First-principles data

- SrMgHfTiO₆ (Pmmm, No. 47): PBE (remark: doubtful) harmonic mean of the directional hole effective masses 1.454 m0
- ordered Pb₃Cd₀.₅Zn₀.₅Se₄ (P2/m, No. 10): PET-OMAD-S (machine-learned potential) lowest ω_opt(Γ) (< 0 if imaginary) 21.33 1/cm
- Sc₂ZnSiO₆ (P2₁/c, No. 14), +2.25% shear, axes [100] and [010]: SevenNet-0+D3(BJ) (machine-learned potential) strain energy 1.198 meV atom⁻¹, stress in shear 1.739 GPa
- Sr₂HfRuO₆ (I4/m, No. 87), ε_[100] = +1.6%, uniaxial: PBEsol DOS within ~0.2 eV of E_F 0.270 states/eV per atom, spin polarization around the Fermi energy -91.80 %, largest on-site spin moment 1.382 μB, strain energy 1.905 meV atom⁻¹, σ (uniaxial, tension positive) 3.216 GPa
- Ba₂TiSnO₆ (Fm-3m, No. 225): RPBE calculated direct gap E_g,dir 2.792 eV
- ZrNb₂N₃ (P-3m1, No. 164): PET-OMAD-S (machine-learned potential) average volume per atom 11 Å³ per atom
- TlGaAl₂Sb₄ (P-4m2, No. 115): r2SCAN calculated VBM–CBM gap 0.3 eV
- InTe, sheet, on the lattice of InSe: HSE06@PBE calculated VBM–CBM gap 1.7 eV
- ordered AlP₀.₆As₀.₂Sb₀.₂ (R3m, No. 160): PET-OMAD-S (machine-learned potential) Debye temperature from elastic wave velocities 392.1 K
- Ru₂RhCo (Pmm2, No. 25), biaxially strained by +3% in the (001) plane, cell otherwise fixed: r2SCAN DOS within ~0.4 eV of E_F 1.105 states/eV per atom, largest on-site spin moment 1.954 μB
- InGe (F-43m, No. 216): r2SCAN+rVV10 enthalpy of formation 0.3 eV per atom
- Pb₂TiSnO₆ (P4/mmm, No. 123): AM05 calculated direct gap E_g,dir 1.786 eV
- ordered GaTe₀.₅S₀.₅ (Ima2, No. 46), biaxially strained by +1.5% in the (001) plane, cell otherwise fixed: PBE calculated VBM–CBM gap 0.2 eV
- Mn₂Fe₃PdNi₄ (P4mm, No. 99), ε_[110] = +1%, uniaxial: PBE average lateral strain -0.342 %
- Pb₃ZnO₄ (Cm, No. 8): rev-vdW-DF2 harmonic mean of the directional hole effective masses 0.504 m0
- Cd₂MgSe₃ (P3m1, No. 156): LDA average volume per atom 27 Å³ per atom
- ZrNb₂MoN₄ (P2/m, No. 10): PBEsol mean bond length between the Zr site and its 6 nearest neighbours 2.271 Å
- ordered PbZr₀.₅Ti₀.₅O₃ (Cm, No. 8): PBE harmonic mean of the directional hole effective masses 0.573 m0, shear modulus (VRH average) 27.99 GPa, E_Hill 76.87 GPa, ν (Hill average) 0.373, v_L (polycrystal) 4.267 km s⁻¹; vs expt.: PbZr0.5Ti0.5O3 (alloy): shear modulus = 30 GPa (ceramic, sample possibly porous)
- CuSbC₂O₆ (R-3, No. 148): SevenNet-0 (machine-learned potential) average volume per atom 11 Å³ per atom
- LiAuTaBr6 (R3): MS2 (remark: doubtful: it includes the strain energy of another functional's geometry) enthalpy of formation -0.8 eV per atom
- ordered Sn₀.₂₅Si₀.₇₅ (R3m, No. 160), with the lattice vectors of GeSi₃: PBEsol density of states at the Fermi level 0.079 states/eV per atom
- NaBiTi2O6 (P4mm): PBE enthalpy of formation -2.4 eV per atom
- CdI2-type PtSe₂, P = 1 GPa: PBE+D3(BJ) unit-cell parameter a 3.765 Å, c 4.750 Å, volumetric mass density 10.05 g/cm3, avg. NN distance r_NN 2.522 Å, min. Pt–1NN distance 2.522 Å, distance from Pt to its farthest first-shell neighbor 2.522 Å; vs expt.: PtSe2 (Cd(OH)2 type, P-3m1) at ambient pressure: a = 3.728, c = 5.081 Å (293 K, X-ray powder diffraction); PtSe2 (P-3m1) at ambient pressure: density = 9.53 g/cm³
- Sc₃Ga₂AlN₆ (Cm, No. 8), (100) in-plane biaxial strain of +1.6%: r2SCAN ⟨ε_∞⟩ 5.901, long-wavelength index of refraction (isotropic average) 2.429
- ZrSn₃O₈ (P2, No. 3): rigid-ion Morse (force field) average volume per atom 12 Å³ per atom
- Ni3Fe (I4/mmm), -1.2% biaxial strain in the (001) plane: PBEsol average volume per atom 10 Å³ per atom; vs expt.: unstrained Ni3Fe (Pm-3m): volume = 11.14 Å³/atom (diffraction)
- GaS (R-3m, No. 166), biaxially strained by +2.4% in the (0001) plane, cell otherwise fixed: PBE calculated direct gap E_g,dir 0.934 eV; vs expt.: GaS (3-layer polytype, R-3m): band gap = 2.55 eV (film, room-temperature photoluminescence)
- SnMgO₂, 2D sheet, -2% in-plane biaxial strain: LDA (remark: doubtful: it relaxed to a cell whose proportions differ from the given one's by over 8%) E_vac − E_CBM 3.3 eV
- SnPbSi (C2/m, No. 12): PBEsol calculated VBM–CBM gap 0.0 eV
- AgCuGa₂Se₄ (I-4, No. 82), biaxially strained by +2% in the (001) plane, cell otherwise fixed: PET-MAD-S 1.6 (machine-learned potential) strain energy 7.123 meV atom⁻¹, mean in-plane normal stress in the tension-positive convention 2.341 GPa
- wurtzite CdSe (P6₃mc, No. 186), initially wurtzite: r2SCAN average volume per atom 29 Å³ per atom; vs expt.: volume = 28.05 Å³/atom (diffraction)
- 4H-SiC (P63mc), started as P63mc (form 1): HSE06 calculated direct gap E_g,dir 4.405 eV; vs expt.: SiC (cubic, F-43m): smallest direct gap = 6.0 eV (300 K)